DFT (PBEsol) run on Cs₂Au₂Br₅I [Fmm2, No. 42] finished: hole effective mass (harmonic mean over directions) = 0.200 m_0
LAK run on GdVO4 [I41/amd] finished: hole effective mass (harmonic mean over directions) = 5.565 m_0, largest local spin magnetic moment μ_spin = 6.702 μ_B
PBE0 run on Pb₃ZrTi₂O₉ [P3̄m1, No. 164] finished: computed band gap = 4.07 eV
DFT (PBEsol) run on ordered CdSe₀.₂₅Te₀.₇₅ [Pmm2, No. 25], -3% biaxial strain in the (100) plane finished: hole effective mass (harmonic mean over directions) = 0.152 m_0, strain energy = 13.11 meV atom⁻¹, ⟨σ∥⟩ (tension positive) = -2.012 GPa
DFT (PBEsol) run on RhAl3 [Pm-3m] finished: V/N = 14.3 Å3/atom
DFT (r2SCAN) run on Sr₂HfTiO₆ [P4/mmm, No. 123], +0.5% uniaxial strain along [100] finished: strain energy = 0.245 meV atom⁻¹, uniaxial tensile stress (negative in compression) = 1.375 GPa
EAM (force field) run on purple plague (AuAl₂) [Fm3̄m, No. 225], -1% uniaxial strain along [111] finished: V/N = 20.0 Å3/atom; vs measured: unstrained AuAl2 (Fm-3m): volume 18.00 Å³/atom (diffraction)
PET-MAD-S 1.6 (machine-learned potential) run on Na₃Cl₂I [P3̄m1, No. 164], +0.8% biaxial strain in the (0001) plane finished: V/N = 25.7 Å3/atom